{"compound": "Cu3Mo", "space_group": "P63/mmc", "method": "DFT-PBEsol", "density of states within about 0.2 eV of the Fermi level [states/eV per atom]": 0.779}
{"compound": "Zn4InAlO7", "space_group": "P63/mmc", "system": "-0.8% uniaxial strain along [1-100]", "method": "DFT-PBEsol", "energy relative to the unstrained cell [meV/atom]": 0.448, "uniaxial stress, positive in tension [GPa]": -1.071}
{"compound": "Mn8CrW3", "space_group": "P3m1", "method": "MACE-MPA-0 (machine-learned potential)", "remark": "without LO-TO splitting", "top optical phonon [cm⁻¹]": 290}
{"compound": "TiFe4Si3", "space_group": "P4/mmm", "system": "(001) biaxial strain, ε∥ = +2%, ε⊥ = 0", "method": "DFT (r2SCAN)", "mean distance to the nearest neighbour [Å]": 2.422, "shortest distance from Ti to its first shell of neighbours [Å]": 2.468, "longest distance from Ti to its first shell of neighbours [Å]": 2.468}
{"compound": "Bi2ZnZr6", "space_group": "P-62m", "method": "DFT-PBEsol", "volume [Å³ per atom]": 22.0}
{"compound": "Pb3MgS4", "space_group": "P4/mmm", "method": "SCAN0", "calculated band gap [eV]": 1.70}
{"compound": "CuAlS2", "space_group": "P42/m", "measured": "CuAlS2 (I-42d): band gap 3.55 eV (as the free exciton's energy, at 10 or 77 K, by photoluminescence, on a single crystal)", "method": "DD-r2SCANH", "calculated smallest direct gap [eV]": 5.322}
{"compound": "Cu4RhMo", "space_group": "F-43m", "method": "SevenNet-l3i5 (machine-learned potential)", "longitudinal speed of sound in a polycrystal [km/s]": 5.399, "transverse speed of sound in a polycrystal [km/s]": 2.689, "elastic Debye temperature [K]": 387.1}
{"compound": "PtNi3Rh4Ge4", "space_group": "P-43m", "system": "under 3 GPa pressure", "method": "DFT-PBEsol", "density of states within about 0.4 eV of the Fermi level [states/eV per atom]": 0.449}
{"compound": "AlRh2YGe", "space_group": "P4/nmm", "method": "DFT-PBEsol", "energy of formation [eV per atom]": -0.93}
{"compound": "Ba5Bi2O2", "space_group": "P4/mmm", "method": "SevenNet-0 (machine-learned potential)", "energy of formation [eV per atom]": -1.69}
{"compound": "beta-AlPt", "method": "EAM (force field)", "remark": "without LO-TO splitting", "top optical phonon [cm⁻¹]": 199}
{"compound": "Ir4RuFe", "space_group": "P2/m", "method": "DFT-PBEsol", "volume [Å³ per atom]": 13.5}
{"compound": "spinel Sc2MgS4", "system": "uniaxially strained by -1.5% along [001]", "measured": "unstrained Sc2MgS4 (Fd-3m): volume 21.43 Å³/atom (diffraction)", "method": "PET-MAD-S 1.6 (machine-learned potential)", "volume [Å³ per atom]": 21.6}
{"compound": "Y3Li2NaS6", "space_group": "C2/m", "method": "DFT-PBEsol", "bulk modulus [GPa]": 50}
{"compound": "Cu4Pt3", "space_group": "R3m", "system": "(0001) biaxial strain, ε = -2%", "method": "DFT (r2SCAN)", "density of states within about 0.2 eV of the Fermi level [states/eV per atom]": 0.409, "energy relative to the unstrained cell [meV/atom]": 13.97, "mean in-plane stress, positive in tension [GPa]": -8.758}
{"compound": "ferroelectric TaLiO3", "space_group": "R3c", "measured": "volume 10.57 Å³/atom (293 K, diffraction)", "method": "DFT-PBEsol", "volume [Å³ per atom]": 10.5}
{"compound": "HgPb2S2I2", "space_group": "C2/m", "method": "r2SCAN+rVV10", "calculated band gap [eV]": 2.38}
{"compound": "ZnSc2GeN4", "space_group": "I-42m", "method": "hybrid DFT (HSE06)", "calculated band gap [eV]": 3.35}
{"compound": "PbK2F2I4", "space_group": "I4/mmm", "method": "SCAN+rVV10", "calculated smallest direct gap [eV]": 0.629}
{"compound": "CoNi4Au3", "space_group": "Cmmm", "method": "hybrid DFT (HSE06)", "remark": "doubtful: the cell isn't fully relaxed", "calculated band gap [eV]": 0.00}
{"compound": "ZnMgSc6O2", "space_group": "Fm-3m", "system": "(110) biaxial strain, ε∥ = +1.6%, ε⊥ = 0", "method": "hybrid DFT (HSE06)", "density of states within about 0.2 eV of the Fermi level [states/eV per atom]": 0.429, "energy relative to the unstrained cell [meV/atom]": 6.654, "mean in-plane stress, positive in tension [GPa]": 3.694}
{"compound": "Zn2Pd2AgAu2", "space_group": "C2/m", "method": "hybrid DFT (HSE06)", "density of states within about 0.2 eV of the Fermi level [states/eV per atom]": 0.240}
{"compound": "MgGeF6", "space_group": "P-31c", "method": "DFT-PBEsol", "mean electron mass [electron masses]": 0.62}